wurtzite ZnSe (space group P63mc) was studied in RS-DDH, where its calculated widest gap near the Fermi level equals 2.429 eV and its calculated gap between filled and empty levels equals 2.429 eV. When ZnSe (P63mc) is measured, the band gap is 2.83 eV (wurtzite).
Within DFT-LDA, a neutral vacant S site (VS) (site 3 of 5) in monoclinic Mg2Pb5S5Se2 (space group Cm, No. 8) (42-atom cell, from the pure elements) (remark: doubtful: it includes the strain energy of another functional's geometry) is found to have a formation energy of 2.36 eV.
BiIn2Sb3Te9 (space group Cm) was studied in r2SCAN+D3(BJ), where its volume equals 32.7 Å³ per atom.
Within optPBE-vdW, the (10-10) surface of LaCoZn (space group P-62m) (18.2 Å film) (remark: doubtful: it includes the strain energy of another functional's geometry) is found to have a surface energy of 1.25 J/m².
The (001) surface plane of orthorhombic Mg5In6Al (space group Immm, No. 71) (13.6 Å film) was studied in DFT (PBEsol), where its density of states within about 0.2 eV of the Fermi level equals 0.422 states/eV per atom.
A neutral P-on-Mn antisite in MnNi5P (space group P4/mmm) (28-atom cell, from the pure elements) was studied in DFT-LDA (remark: doubtful: it includes the strain energy of another functional's geometry), where its formation energy equals -1.12 eV.
Within rMS-RPBEl, trigonal Co2AuCu3Sn6 (space group P312, No. 149) is found to have a density of states within about 0.4 eV of the Fermi level of 0.486 states/eV per atom.
The (001) surface plane of monoclinic SrAgCrTe3 (space group P21/m, No. 11) (9.4 Å film) was studied in PBEsol+U, where its net magnetic moment equals 0.54 μB per atom.
monoclinic Si3Ge2Sn (space group Cm, No. 8) was studied in rSCAN, where its mean electron effective mass equals 0.22 electron masses.
monoclinic Sc2CrC2 (space group C2/m, No. 12) was studied in SG4, where its density of states within about 0.4 eV of the Fermi level equals 0.618 states/eV per atom.
triclinic Mn2CuAs2O8 (space group P-1, No. 2) was studied in PBE0-1/3, where its calculated gap between filled and empty levels equals 4.657 eV and its largest spin moment on one atom equals 4.377 μB.
An O substitutional on F (OF) (site 3 of 5) in triclinic HPb2PF10 (space group P-1, No. 2) (5% O) was studied in r2SCAN+rVV10, where its net spin moment of the cell equals 1 μB and its largest spin moment on one atom equals 0.934 μB.
Within r2SCAN meta-GGA, rhombohedral V3PdN (space group R-3m, No. 166) is found to have a lattice constant a of 5.534 Å and a lattice constant c of 6.780 Å.
tetragonal AlPt5P (space group P4/mmm, No. 123) was studied in r2SCAN meta-GGA, where its lattice constant a equals 3.917 Å, its lattice constant c equals 6.833 Å, its density equals 16.37 g/cm³, its mean distance to the nearest neighbour equals 2.534 Å and its mean distance from Al to its 12 nearest neighbours equals 2.771 Å. In experiments on AlPt5P (P4/mmm), a = 3.898, c = 6.806 Å (tetragonal 1-5-1 layered structure, 300 K, synchrotron powder XRD).
Within DFT (PBEsol), a Cl substitutional on O (ClO) (1-fold site) in a sheet of CuSO4 (1 in 16) (remark: not the ground state; doubtful) is found to have a work function of 6.40 eV.
The (010) surface of HgZnS2 (space group Pna21) (7.9 Å film) was studied in DFT (PBEsol), where its surface energy equals 0.32 J/m².
SrO2 (space group Cmcm) was studied in AM05, where its calculated widest gap near the Fermi level equals 2.723 eV and its calculated gap between filled and empty levels equals 2.723 eV.
Within HSE06 hybrid DFT, the (001) surface of TlHgCl3 (space group Pnma) (13.9 Å film) (remark: doubtful: it includes the strain energy of another functional's geometry) is found to have a surface energy of 0.05 J/m².
Within HSE06 hybrid DFT, a Sn substitutional on Ti (Sn_Ti) in monoclinic Ti2VO5 (space group C2/c, No. 15) (1 in 8) (remark: doubtful: it includes the strain energy of another functional's geometry) is found to have a substitution energy of 5.06 eV.
Within r2SCAN meta-GGA, monoclinic Co16Ni2P9 (space group Cm, No. 8) (close pair) is found to have a density of states within about 0.4 eV of the Fermi level of 0.536 states/eV per atom, a spin polarisation near the Fermi level of -49.59 %, a net spin moment of the cell of 8.282 μB, a largest spin moment on one atom of 1.481 μB and an interaction energy of the pair (negative for attraction) of -0.153 eV.
rhombohedral Zn2Cr3AlSe8 (space group R-3m, No. 166) was studied in SOGGA, where its largest spin moment on one atom equals 2.948 μB.
Within HSE06 hybrid DFT, the (100) surface plane of tetragonal Ca4Mg (space group I4/m, No. 87) (9.6 Å film) is found to have a work function of 2.72 eV.
BaAg12 (space group C2/m) was studied in r2SCAN meta-GGA, where its lattice constant a equals 11.11 Å, its lattice constant b equals 9.610 Å and its lattice constant c equals 5.579 Å.
The (110) surface plane of tetragonal Ag3CuAl2 (space group P4mm, No. 99) (6.4 Å film) was studied in HSE06 hybrid DFT, where its density of states within about 0.2 eV of the Fermi level equals 0.271 states/eV per atom.